PBE+D3(BJ) predicts that In2SeS (Cm) has a mean spacing of the layers of 8.186 Å.

GGA-PBEsol predicts that Co3NiSi8 (No. 65) has a lattice constant a of 7.539 Å, a lattice constant b of 10.64 Å and a lattice constant c of 3.758 Å.

GGA-PBEsol gives a thin (10-10)-oriented layer of PtTe (approximately 7 Å thick) a work function of 4.57 eV.

rev-vdW-DF2 predicts that a two-dimensional (2D) nanosheet of hexagonal GaTe (1-layer slab) has an ionization energy of 5.52 eV. When GaTe (C2/m) is measured, the ionisation energy is 4.95 eV.

GGA-PBEsol gives a substitutional Ag impurity at the Au site (Ag_Au) (5-fold site) in ThAu2Al2 (No. 67) (on 1 of 12 sublattice sites) a density of states within about 0.4 eV of the Fermi level of 0.421 states/eV per atom.

GGA-PBE gives the PtNiSi2(010) surface (No. 26) (11.5-Å-thick slab) a density of states within about 0.2 eV of the Fermi level of 0.485 states/eV per atom.

GGA-PBE gives the BiSb(11-20) surface (No. 160) (6.7-Å-thick slab) an ionization energy of 4.57 eV.

rev-vdW-DF2 predicts that HfZrSn2S8 (Pm) has an electron effective mass of 0.75 electron masses.

r²SCAN gives Cd3Se2S (Cc) a mean distance from Se to its 4 nearest neighbours of 2.652 Å and a mean distance from S to its 4 nearest neighbours of 2.553 Å.

GGA-PBEsol gives a substitutional Au impurity at the Mg site (Au_Mg) (14-fold site) in Li4Mg3Cd (No. 166) (Au doping level: 16.7%) a density of states within about 0.4 eV of the Fermi level of 0.353 states/eV per atom.

rVV10 gives the B2 ScRh(110) surface (6.8-Å-thick slab) a surface energy of 1.81 J/m².

r²SCAN gives the WMoN(100) surface (No. 119) (4.2-Å-thick slab) a work function of 4.10 eV.

GGA-PBEsol gives a substitutional P impurity at the C site (P_C) in CSi7 (No. 38) (on 1 of 4 sublattice sites) a substitution energy of -1.97 eV.

GGA-PBE gives a two-dimensional (2D) nanosheet of H3OCl an ionization energy of 7.93 eV.

r2SCAN+rVV10 gives a two-dimensional (2D) nanosheet of BN (No. 187) (2-layer) a cleavage energy of 0.39 J/m².

GGA-PBEsol predicts that BaSrNb2O6 (No. 65) has a lattice constant a of 8.086 Å, a lattice constant b of 8.086 Å and a lattice constant c of 4.048 Å.

GGA-PBEsol predicts that the neutral O interstitial (O_i) in zinc-blende GaBi (No. 216) (32-atom simulation cell) has a largest shift of a host atom of 0.668 Å.

GGA-PBE gives the V(110) surface (No. 229) (8.4-Å-thick slab) (remark: doubtful: it includes the strain energy of another functional's geometry) a surface energy of 2.43 J/m². Measurements on V (bcc, Im-3m) find a mean surface energy of 2.5 J/m².

optB86b-vdW gives Sn substituting for Bi (site 2 of 3) in a sheet of Bi3SbTe6 (1 in 6) (remark: doubtful: it includes the strain energy of another functional's geometry) a substitution energy of 0.27 eV.

GGA-PBE gives a thin (001)-oriented layer of CsI (thickness ≈ 8 Å, K substituted for the outermost Cs) an ionization energy of 5.72 eV.

r2SCAN+D3(BJ) gives a substitutional Bi impurity at the Se site (Bi_Se) (next to 3 Nb) in NbWSe4 (No. 187) (Bi doping level: 25%) a density of states within about 0.4 eV of the Fermi level of 0.215 states/eV per atom.

GGA-PBEsol gives the NbSiC2(11-20) surface (No. 156) (4.8-Å-thick slab) a density of states within about 0.2 eV of the Fermi level of 0.355 states/eV per atom.

LDA gives the wurtzite GaN(10-10) surface (11.2-Å-thick slab) an electron affinity of 4.51 eV. Experiment gives it an electron affinity of 4.06 eV ((10-10) face, scanning tunnelling spectroscopy in vacuum).

GGA-PBE predicts that the ilmenite MgTiO3(0001) surface (4.6-Å-thick slab) (remark: doubtful: it includes the strain energy of another functional's geometry) has a surface energy of 1.10 J/m².